Mo substituting for In (site 2 of 2) in epsilon-InSe (P-6m2) (1 in 16) was studied in r²SCAN+rVV10 (remark: doubtful), where its substitutional energy equals 2.85 eV. Within DFT (PBEsol), intermetallic Ti3Pd2PtIn3 (P-62m) is found to have a net magnetization of 0.13 μ_B/atom. Within r2SCAN meta-GGA, Ga substituting for Si in ZrCo3Si2 (P6/mmm) (1 in 12) is found to have a substitutional energy of 1.13 eV. Within DFT (PBEsol), the (100) Ruddlesden-Popper SnBa2O4 surface (4.2 Å film) is found to have an E_vac − E_VBM of 4.23 eV. The (010) surface of titanium mercury bromide Ti2HgBr4 (C2/m) (5.2 Å film) was studied in HSE06 hybrid DFT, where its theoretical smallest direct gap equals 1.363 eV. The (10-10) surface of AgMnSe2 (P-3m1) (9.8 Å film) was studied in optB88-vdW (remark: doubtful: it includes the strain energy of another functional's geometry), where its E_surf equals 0.61 J m⁻². Magnesium replacing bismuth (site 1 of 2) in GeBi4Te7 (P-3m1) (1 in 12) was studied in HSE06 hybrid DFT (remark: doubtful: the k-mesh, or the interpolation on it, may be too coarse), where its theoretical largest spacing between adjacent energy levels near the Fermi level equals 0.929 eV. Measurements on undoped GeBi4Te7 (P-3m1) find a band gap of 0.21 eV (powder, temperature dependence of resistivity in the intrinsic region). Within r²SCAN0, a neutral aluminum vacancy defect in AlRbC2O6 (R-3) (40-atom cell) is found to have a theoretical energy separation between the highest filled and lowest empty states of 0.000 eV, a total magnetization of the cell of 3 μ_B and a maximum site-projected spin moment of 0.345 μ_B. Within MS1, the (100) orthorhombic SnMgN2 surface (8.9 Å film) is found to have a theoretical smallest direct gap of 0.609 eV. In experiments on bulk SnMgN2 (alloy, Fm-3m), the band gap is 2.3 eV. Within r2SCAN meta-GGA, a neutral strontium vacancy defect (site 4 of 4) in intermetallic Sr6IrRh (Amm2) (24-atom cell) is found to have a DOS within ~0.4 eV of EF of 0.563 states/eV per atom. Within r2SCAN meta-GGA, intermetallic RbK3Na2Bi2 (P3m1) is found to have an a-axis lattice constant of 5.741 angstrom and a cell length c of 11.37 angstrom. Neutral zirconium on the barium site in barium yttrium zirconium oxide Ba2YZrO6 (C2/m) (30-atom cell, from the pure elements) was studied in DFT (PBEsol), where its formation enthalpy equals -4.42 eV. the barium molybdenum oxide BaMoO4 (P21/m) was studied in DFT (PBEsol), where its formation energy equals -2.55 eV atom⁻¹. As measured, BaMoO4 (scheelite, tetragonal, I41/a) has a formation enthalpy of -1550 kJ/mol (powder, 298.15 K, solution calorimetry). The (001) surface of yttrium aluminum selenide Y3AlSe2 (Immm) (19.0 Å film) was studied in BLYP, where its work function φ equals 2.64 eV. Within HISS, silver replacing platinum (site 2 of 3) in intermetallic SrPt3 (C2/m) (1 in 27) is found to have a DOS within ~0.4 eV of EF of 0.411 states/eV per atom. A neutral germanium vacancy defect (site 1 of 3) in calcium niobium platinum germanide Ca2NbPt3Ge4 (P-4m2) (30-atom cell) was studied in DFT (PBEsol), where its DOS within ~0.4 eV of EF equals 0.475 states/eV per atom. Within SCAN0, Rh2As2TeSe (P21) is found to have a theoretical bandgap of 1.88 eV. Gadolinium replacing cadmium in rock-salt CdSe (1 in 16) was studied in HSE06 hybrid DFT, where its total magnetization of the cell equals 7 μ_B and its maximum site-projected spin moment equals 7.002 μ_B. In2Sc12Y2SiN15 (P-1) was studied in HSE06 hybrid DFT, where its theoretical largest spacing between adjacent energy levels near the Fermi level equals 0.442 eV and its theoretical energy separation between the highest filled and lowest empty states equals 0.000 eV. Within MACE-MPA-0 (machine-learned potential), intermetallic La2Au4Ag3 (Fmmm) (remark: without LO-TO splitting) is found to have a highest Γ-point phonon frequency of 197 cm^-1. The (010) surface of Hf2NiGe2 (C2/m) (5.9 Å film) was studied in BLYP, where its work function φ equals 3.97 eV. Within DFT (PBEsol), a neutral niobium vacancy defect in intermetallic Nb2IrCo3 (P63/mmc) (36-atom cell) is found to have a DOS within ~0.4 eV of EF of 1.252 states/eV per atom, a spin polarisation in the vicinity of the Fermi level of -3.32 %, a total magnetization of the cell of 3.182 μ_B and a maximum site-projected spin moment of 0.268 μ_B. Within r2SCAN meta-GGA, a (110) film of gold silicide Au4Si (about 8 Å thick) is found to have a theoretical bandgap of 0.00 eV. Within GW (G₀W₀@r²SCAN), the cesium silver niobium selenide Cs2AgNbSe4 (Fddd) is found to have a theoretical largest spacing between adjacent energy levels near the Fermi level of 3.365 eV and a theoretical energy separation between the highest filled and lowest empty states of 3.365 eV. Within r²SCAN+D3(BJ), PtHfSe3Te (C2/m) is found to have an a-axis lattice constant of 25.94 angstrom, a cell length b of 3.759 angstrom, a cell length c of 6.258 angstrom, a density of 8.208 g/cm^3, an average nearest-neighbor distance ⟨dNN⟩ of 2.571 angstrom and a lattice parameter β (conventional cell) of 101.8 degrees. the (010) HgCd4S4Se surface (Imm2) (8.3 Å film) was studied in HISS, where its E_vac − E_VBM equals 6.40 eV. the (100) intermetallic Ta3WMo2 surface (Cmmm) (9.2 Å film) was studied in HSE06 hybrid DFT, where its theoretical bandgap equals 0.00 eV. intermetallic Pd2NiAu (R-3m) was studied in HSE06 hybrid DFT (remark: doubtful: the cells may be in different spin or electronic states, so their differences needn't come from the stated change), where its net magnetization equals 0.44 μ_B/atom. Within HSE06 hybrid DFT, the hafnium zirconium nitride Hf3ZrN3 (R3m) (remark: doubtful: the average over energy may be far from the value at the Fermi level itself, and can even change the other way) is found to have a DOS within ~0.2 eV of EF of 0.450 states/eV per atom. Within DFT (PBEsol), lead replacing silver in intermetallic Pt9AgCu2 (P4/mmm) (1 in 4) is found to have a substitutional energy of 0.01 eV. N substituting for B in YB6 (Pm-3m) (1 in 48) was studied in r²SCAN+D3(BJ)-ATM+SOC, where its DOS within ~0.4 eV of EF equals 0.135 states/eV per atom. Within DFT (PBEsol), a sheet of calcium thallium iodide CaTlI3 is found to have an electron affinity of 2.74 eV.